Simulation summary

Ca6ZrSe8 (Fm-3m), neutral Ca_i, 30-atom cell; DFT (r2SCAN) (remark: doubtful: the moment doesn't fit the electron count, so bands are partly filled on this k-mesh); calculated widest DOS gap near the Fermi level EF: 1.368 eV; calculated energy gap between occupied and unoccupied states: 0.000 eV
MgAg2TiSe4 (I-4); hybrid DFT (HSE06); calculated widest DOS gap near the Fermi level EF: 2.045 eV; calculated energy gap between occupied and unoccupied states: 2.045 eV
PtSSe, sheet; HSE12s+SOC; calculated widest DOS gap near the Fermi level EF: 2.043 eV; calculated energy gap between occupied and unoccupied states: 2.043 eV
NaLi2CrO4 (I-42m), neutral Cr vacancy, 32-atom cell; r2SCAN0 (remark: doubtful: the run may have ended in a false, metastable or unconverged electronic or spin state); calculated widest DOS gap near the Fermi level EF: 2.001 eV; calculated energy gap between occupied and unoccupied states: 2.001 eV; net μ_spin per cell: 6 Bohr magnetons
rocksaline MgMoN2, Cl_N, 1 in 16; hybrid DFT (HSE06); calculated widest DOS gap near the Fermi level EF: 0.433 eV; calculated energy gap between occupied and unoccupied states: 0.000 eV
2H-tungsten telluride (P6_3/mmc), Ru_W, 1 in 8; hybrid DFT (HSE06); calculated widest DOS gap near the Fermi level EF: 0.679 eV; calculated energy gap between occupied and unoccupied states: 0.679 eV; vs expt.: WTe2 (1T', 6-layer polytype): band gap = 0.06 eV (quantum spin Hall monolayer on bilayer graphene/6H-SiC, scanning tunneling spectroscopy)
tetragonal STO, Mg_Sr, 1 in 8; DFT-PBEsol; calculated widest DOS gap near the Fermi level EF: 2.160 eV; calculated energy gap between occupied and unoccupied states: 2.160 eV; vs expt.: undoped SrTiO3 (I4/mcm): band gap = 3.2 eV (single crystal, 4.2 K, spectroscopic ellipsometry)
CsK3Au2Sb2 (Pm), neutral Au_Cs, 32-atom cell; B1WC; calculated widest DOS gap near the Fermi level EF: 1.561 eV; calculated energy gap between occupied and unoccupied states: 1.561 eV